Compound; Space group; System; Theory; Remark; Result; experiment
rhombohedral La₂YNi₉; R3̄m, no. 166; -; PET-OMat-S (machine-learned potential); -; "Voigt–Reuss–Hill shear modulus 44.06 GPa; Hill Young's modulus EH 117.5 GPa; elastic constant C11 182.9 GPa; elastic constant C12 103.0 GPa; elastic constant C13 76.42 GPa; elastic constant C33 183.7 GPa"; -
In2GaPAs2; I-4m2; -; MACE-MPA-0 (machine-learned potential); -; ΔHf -0.27 eV per atom; -
monoclinic Mn₆Fe₃Co₂Ni; Cm, no. 8; Cm atomic arrangement with 33% mixed pairs; HSEsol; -; calculated band gap 0.00 eV; -
tetragonal KNbO₃; -; -; hybrid DFT (HSE06); -; atomic volume 12.9 Å^3/atom; volume 12.98 Å³/atom (diffraction)
monoclinic PdTe₅; C2/m, no. 12; -; DFT (r2SCAN); doubtful: it relaxed to a cell whose proportions differ from the given one's by over 8%; calculated band gap 0.00 eV; -
orthorhombic Mn₁₃Fe₃; Amm2, no. 38; -; SevenNet-0 (machine-learned potential); without LO-TO splitting; highest phonon wavenumber at q = 0 (without LO–TO splitting) 295 cm⁻¹; -
monoclinic HfPt₂Se₆; C2/m, no. 12; -; rev-vdW-DF2; -; conduction-band effective mass 0.57 m₀; -
cubic HfFe₂; Fd3̄m, no. 227; in the unit cell of HfMo₂; DFT-PBEsol; -; "electronic DOS in a window of about ±0.2 eV centered on the Fermi energy 0.590 states/eV per atom; spin polarization ratio near the Fermi energy -16.35 %; highest spin moment of any atom 2.358 Bohr magnetons"; -
Ti5Fe4Rh; P4/mmm; -; optB88-vdW; -; atomic volume 13.3 Å^3/atom; -
tetragonal Ti₄MoPt₃; P4/mmm, no. 123; -; EAM (force field); doubtful: it relaxed to a cell whose proportions differ from the given one's by over 8%; "Voigt–Reuss–Hill shear modulus 44.20 GPa; Hill Young's modulus EH 122.0 GPa; elastic constant C11 192.3 GPa; elastic constant C12 153.3 GPa; elastic constant C13 161.8 GPa; elastic constant C33 192.7 GPa"; -
tetragonal Rb₂TeCl₄Br₂; I4/mmm, no. 139; -; DFT-PBEsol; -; conduction-band effective mass 0.48 m₀; -
pyrite-type GeN₂; -; -2% uniaxial strain parallel to [111]; PET-MAD-S 1.6 (machine-learned potential); -; "strain energy Es 5.722 meV/atom; uniaxial stress σ (positive in tension) -10.67 GPa"; -
monoclinic K₄ThO₄; C2/m, no. 12; -; SevenNet-l3i5+D3(BJ) (machine-learned potential); without LO-TO splitting; highest phonon wavenumber at q = 0 (without LO–TO splitting) 475 cm⁻¹; -
monoclinic Ga₃B₅N₆Sb₂; Pm, no. 6; in the unit cell of Al₃B₅N₆Sb₂; optPBE-vdW; doubtful: a control may not isolate what it is meant to, or may not be quite as described; electronic DOS in a window of about ±0.4 eV centered on the Fermi energy 0.133 states/eV per atom; -
Sr2CuAuO4; C2/m; -; SevenNet-l3i5 (machine-learned potential); without LO-TO splitting; highest phonon wavenumber at q = 0 (without LO–TO splitting) 559 cm⁻¹; -
trigonal MgSnSeTe; P3m1, no. 156; -; rVV10; -; "Voigt–Reuss–Hill shear modulus 8.25 GPa; Hill Young's modulus EH 22.40 GPa; elastic constant C11 45.57 GPa; elastic constant C12 24.46 GPa; elastic constant C13 14.47 GPa; elastic constant C33 40.56 GPa"; -
BaYCuTe2Se; Cmc21; -; DFT-PBEsol; -; ΔHf -1.36 eV per atom; -
Pd2Ni13; P-1; -; DFT-PBEsol; -; atomic volume 11.0 Å^3/atom; -
monoclinic NbMoCo; Cm, no. 8; at 7.5 GPa; hybrid DFT (HSE06); -; atomic volume 14.0 Å^3/atom; -
orthorhombic KHg₂F₅; Immm, no. 71; -; PET-MAD-S 1.6 (machine-learned potential); -; "Voigt–Reuss–Hill shear modulus 12.74 GPa; Hill Young's modulus EH 35.38 GPa; Poisson's ratio (Voigt–Reuss–Hill average) 0.388; isotropic aggregate VP 3.118 km s⁻¹; shear sound speed (polycrystalline) 1.333 km s⁻¹; Debye characteristic temperature from elastic data 179.9 K"; -
trigonal La₂Au₆Al; P3̄m1, no. 164; -1.6% uniaxial strain parallel to [0001]; hybrid DFT (HSE06); -; atomic volume 21.7 Å^3/atom; -
tetragonal CuIn₂BiSe₂; I4̄m2, no. 119; -; DFT (LDA); -; "Voigt–Reuss–Hill shear modulus 17.37 GPa; Hill Young's modulus EH 47.14 GPa; elastic constant C11 86.48 GPa; elastic constant C12 35.55 GPa; elastic constant C13 46.73 GPa; elastic constant C33 64.80 GPa"; -
monoclinic Ca₅P₈; C2/m, no. 12; -; DFT (LDA); -; conduction-band effective mass 0.48 m₀; -
MnH2; I4/mmm; at 10 GPa; DFT-PBEsol; not the ground state; atomic volume 5.0 Å^3/atom; -
monoclinic C₄H₇BrINTe₂; Cc, no. 9; at 9 GPa; PBEsol+D3(BJ); -; calculated band gap 1.16 eV; -
Ta2PdPtGe2; Pmc21; -; rev-vdW-DF2; -; electronic DOS in a window of about ±0.4 eV centered on the Fermi energy 0.536 states/eV per atom; -
IrCo2RuSi4; Pmmm; at 10 GPa; DFT (r2SCAN); -; electronic DOS in a window of about ±0.2 eV centered on the Fermi energy 0.355 states/eV per atom; -
trigonal CdBAsO₅; P3₁21, no. 152; -; MACE-MPA-0 (machine-learned potential); -; ΔHf -1.70 eV per atom; -
ScMn2Al4; I4/mmm; -; DFT-PBEsol; -; minimum optical phonon frequency ω_min at the Γ point (imaginary modes negative) 156.6 cm⁻¹; -
tetragonal Pu₂Rh₂In; P4/mbm, no. 127; -; DFT (r2SCAN); -; magnetic moment 1.96 μB/atom; -
triclinic C₁₂H₁₀Cl₂HgN₂O₄; P1̄, no. 2; ε_biax = -4.5% in the (001) plane; PET-OMat-S+D3(BJ) (machine-learned potential); -; atomic volume 10.6 Å^3/atom; unstrained C12H10Cl2HgN2O4 (P-1): volume 11.63 Å³/atom (298 K, diffraction)
tetragonal Ta₃Cr₂; I4/mmm, no. 139; +3.6% biaxial (001) strain at constant perpendicular cell length; PET-OMat-S (machine-learned potential); -; "strain energy Es 56.09 meV/atom; mean in-plane stress σ∥ (positive = tensile) 14.97 GPa"; -